DFT results

Crystal	Space group	Case	Method	Remark	Result	experiment
Ti₇C₃N₄	I4mm	at 3 GPa	GGA-PBE	-	DOS within ~0.4 eV of EF 0.310 states/eV per atom	-
TiSiO4	Cmmm	+0.5% biaxial strain in the (001) plane	rigid-ion Morse (force field)	without LO-TO splitting	maximum zone-center phonon frequency (no LO-TO splitting) 945 cm-1	-
MnCoB₈	P2/m	+1.5% equibiaxial strain in (001)	SevenNet-l3i5 (machine-learned potential)	-	average volume per atom 7 Å³ per atom	-
PbBi2Te4	I-4m2	-	AM05	-	E_f -0.2 eV atom⁻¹	PbBi2Te4 (R-3m): formation enthalpy -150 kJ/mol
Cd3S2Se	P3m1	-2% biaxial strain in the (0001) plane	GGA-PBE	-	cell length a 4.171 angstrom; unit-cell edge length c 10.61 angstrom; density 4.988 g/cm³; nearest-neighbor distance averaged over all atoms 2.572 angstrom; shortest S–X distance (X in the first shell) 2.555 angstrom; longest center-to-vertex distance in the S coordination polyhedron 2.564 angstrom	-
HfZr3O8	C2/m	-	MACE-MPA-0 (machine-learned potential)	-	average volume per atom 11 Å³ per atom	-
YAlO₃	R3̄c	applied [0001]–[11̄00] shear of +2.25%	HSE06@PBE	-	calculated bandgap energy 6.9 eV	-
HfZrS₄	-	atomically thin sheet, biaxial in-plane strain ε = +3%	PBE0@PBE	-	electron affinity 4.2 eV	-
LaAlGe	I41md	+0.75% uniaxial strain along [110]	PET-OMat-S (machine-learned potential)	-	average volume per atom 24 Å³ per atom	unstrained LaAlGe (I41md): volume 23.23 Å³/atom (diffraction)
RbAgO	I4/mmm	-1.5% equibiaxial strain in (100)	r²SCAN	-	unit-cell edge length c 5.714 angstrom; density 4.834 g/cm³; nearest-neighbor distance averaged over all atoms 2.307 angstrom; shortest O–X distance (X in the first shell) 2.049 angstrom; longest center-to-vertex distance in the O coordination polyhedron 2.050 angstrom; out-of-plane strain normal to (100) 1.240 %	unstrained RbAgO (I4/mmm): a = 10.025, c = 5.67 Å (diffraction)
Sn₄SSe₇	P3m1	-	r2SCAN+rVV10	-	calculated bandgap energy 0.0 eV	-
HfWO₄	Pc	(100) in-plane biaxial strain of -2.25%, no out-of-plane cell relaxation	GGA-PBE	-	energy difference ΔE with respect to the unstrained lattice 16.52 meV per atom; average in-plane stress (tensile positive) -10.27 GPa	-
FeB-type MnB	-	-	MS2	-	DOS within ~0.2 eV of EF 0.382 states/eV per atom; DOS spin polarization near EF 23.22 %; maximum site-projected spin moment 1.982 μ_B	-
BiSb₃SeTe₅	R3m	+2% equibiaxial strain in (0001)	MACE-MPA-0+D3(BJ) (machine-learned potential)	-	average volume per atom 32 Å³ per atom	-
CsAgF2	P4/mmm	-	PET-MAD-S 1.6 (machine-learned potential)	without LO-TO splitting	maximum zone-center phonon frequency (no LO-TO splitting) 290 cm-1	-
SnZrO₃	Pm3̄m	-	LAK	-	B0 160 GPa	-
BaSrHfZrO₆	Pmmm	applied [001]–[010] shear of +0.75%	GGA-PBEsol	doubtful: the cells may differ in a second way, such as a distortion that only some of them made, so their differences needn't come from the stated change	calculated bandgap energy 3.3 eV	-
LaPd₂Ge₂	I4/mmm	at 2 GPa	PET-MAD-S 1.6 (machine-learned potential)	-	average volume per atom 19 Å³ per atom	-
MnNiH₄	Cmmm	-	revPBE	-	DOS within ~0.2 eV of EF 0.218 states/eV per atom; DOS spin polarization near EF -20.72 %; maximum site-projected spin moment 2.600 μ_B	-
Cs₂AuInBr₆	P4/mmm	-	GGA-PBEsol	-	DOS within ~0.2 eV of EF 0.093 states/eV per atom	-
SrHfAs₆	Cm	-	GGA-PBE	-	average volume per atom 23 Å³ per atom	-
CdZrO₃	R3c	-	GGA-PBEsol	-	calculated bandgap energy 2.6 eV	-
Mg₄SeTe₃	P4̄m2	-0.75% equibiaxial strain in (100)	TPSS	-	energy difference ΔE with respect to the unstrained lattice 0.679 meV per atom; average in-plane stress (tensile positive) -0.442 GPa	-
Cu3Au-type ScPt₃	-	-	GGA-PBE	-	density 16.29 g/cm³; nearest-neighbor distance averaged over all atoms 2.832 angstrom; cell length a 4.005 angstrom; mean Pt-site bond distance (CN = 12) 2.832 angstrom	a = 3.954 Å (diffraction)
In₄Se₃S	-	atomically thin sheet	LAK	-	calculated direct gap Eg,dir 2.360 eV	-
Sn3C2Si	P3m1	-	MACE-MPA-0 (machine-learned potential)	-	E_f 0.4 eV atom⁻¹	-
LaAgO2	P63/mmc	at 5 GPa	DFT-LDA	-	average volume per atom 18 Å³ per atom	-
Ti₄Nb₃Al₉	P4/mmm	(001) in-plane biaxial strain of -3%, no out-of-plane cell relaxation	PET-OMAD-S (machine-learned potential)	-	energy difference ΔE with respect to the unstrained lattice 24.33 meV per atom; average in-plane stress (tensile positive) -8.567 GPa	-
Sn3V2O8	-	sheet, +3.6% biaxial strain in its plane	revPBE	-	calculated direct gap Eg,dir 2.431 eV	-
Ti₂CS₂	I4/mmm	keeping the Hf₂CS₂ lattice	optB88-vdW	-	DOS within ~0.2 eV of EF 0.518 states/eV per atom	-
Bi₃Te₂Se	P3m1	-	GFN1-xTB (tight binding)	-	B0 63 GPa	-
NbAs	Fm3̄m	-	DFT-LDA	-	DOS within ~0.2 eV of EF 0.856 states/eV per atom; average vF 5.447 10⁵ m/s	-